Compound & Symmetry & System & Method & Remark & Result & measured \\
\hline
CsPr2LuI2O12 & R-3 & - & r2SCAN0 & - & ε(0) 8.4 & - \\
(113)-oriented CdAuCs$_6$ surface & Amm2 & - & r2SCAN+rVV10 & - & surface energy 0.14 J m⁻² & - \\
ZrNb2C3 & P-3m1 & - & DFT-r2SCAN & - & volume 11.8 Å³/atom & - \\
Li16Cu32GaGe3Si12 & Im-3m & - & DFT-r2SCAN & - & volume 11.8 Å³/atom & - \\
alpha-SnO & P4/nmm & - & HSE06+D3 & - & net magnetization 0.00 μB/atom & - \\
Ir$_2$Fe$_6$ThBaSb$_{24}$ & R-3 & temperature: 300 & Boltzmann equation in r2SCAN & - & Tr(κ$_L$)/3 (r2SCAN, T = 300 K) 2.28 W/m-K; lattice thermal conductivity along the least conductive direction at 300 K (BTE, r2SCAN) 2.28 W/m-K; ratio of maximum to minimum directional lattice thermal conductivity at 300 K from the Boltzmann transport equation with the r2SCAN functional 1.00; average phonon linewidth-to-frequency ratio at 300 K from the Boltzmann transport equation with r2SCAN 0.90 %; relative coherence contribution to the lattice thermal conductivity at 300 K (BTE, r2SCAN) 11.00 % & - \\
Ba$_2$KSiO$_4$F & I4/mcm & - & DFT-r2SCAN & - & optical permittivity ε$_{opt}$ 2.97; lowest zone-center optical phonon frequency -35 cm^-1; wavenumber of the highest vibrational mode at the Brillouin zone center with TO–LO splitting 965 cm^-1 & - \\
NiBiPb$_6$TlSi$_6$O$_{21}$ & R3c & temperature: 300 & Boltzmann equation in r2SCAN & without scattering by spins & directionally averaged lattice thermal conductivity κ$_L$ at 300 K from the r2SCAN phonon BTE 0.71 W/m-K; lattice thermal conductivity along the least conductive direction at 300 K (BTE, r2SCAN) 0.61 W/m-K; ratio of maximum to minimum directional lattice thermal conductivity at 300 K from the Boltzmann transport equation with the r2SCAN functional 1.48 & - \\
AuCu$_4$Ca & P-6m2 & - & DFT-r2SCAN & - & volume 15.9 Å³/atom & - \\
brannerite V$_2$CdO$_6$ & - & - & r2SCAN+U & - & volume 11.9 Å³/atom & volume = 12.01 Å³/atom (diffraction) \\
Cu$_2$Y$_2$O$_5$ & Pnma & - & r2SCAN+U & - & modulus of rigidity (G) 53 GPa; modulus of elasticity 137 GPa & - \\
HfPt$_2$O$_6$ & P-31m & - & r2SCAN+U & - & crystal density 10.78 g/cm3 & - \\